First-principles data

crystal  symmetry  system  theory  remark  result  experiment
low quartz (SiO2)  -  -  DFT-PBEsol  -  mean atomic volume 12.8 A^3/atom  volume = 12.56 Å³/atom (298 K, diffraction)
InAl2NP2  P3m1  (11-20) surface, 7.5 Å film  DFT-PBE  -  valence band maximum below the vacuum level 5.30 eV  -
Al2AsSb(11-20)  R3m, #160  film thickness 6.3 Å  SCAN  -  EA 5.10 eV  -
PbTiO3  P4mm, #99  -  DFT (LDA)  -  a-axis lattice constant 3.865 Å; unit cell dimension c 4.030 Å  a = 3.902, c = 4.143 Å (tetragonal perovskite)
NaHfGa8(010)  C2/m, #12  film thickness 6.7 Å  DFT-PBE  doubtful: it includes the strain energy of another functional's geometry  specific surface energy 0.51 J/m2  -
C  -  O on a lattice site (OC) in a sheet, 1 in every 32 substituted  HSE03  -  calculated largest spacing between adjacent energy levels near the Fermi level 0.729 eV; calculated energy of the lowest unoccupied state relative to the highest occupied state 0.714 eV  -
L12 Pt3Zn(111)  Pm-3m, #221  film thickness 4.5 Å  DFT-PBEsol  -  specific surface energy 1.81 J/m2  -
InGaPSb  Cm, #8  -  PET-OMAD-S (machine-learned potential)  -  mean atomic volume 26.8 A^3/atom  -
Ta3GeSi5(001)  C2, #5  film thickness 6.6 Å  DFT-PBEsol  -  density of electronic states g(E) within roughly 0.2 eV on either side of the Fermi level 0.810 states/eV per atom  -
Zn2TiO4  P4122  neutral Ti vacancy, 28-atom cell  DFT-PBE  doubtful  net spin magnetic moment per cell 3.998 Bohr magnetons  -
SrCd2Sb2  -  (11-20)-oriented slab, ca. 9 Å thick  DFT-r2SCAN  -  EA 3.12 eV  -
FeCoNi(11-20)  P3m1, #156  film thickness 3.7 Å  DFT-r2SCAN  -  work function φ 4.07 eV  -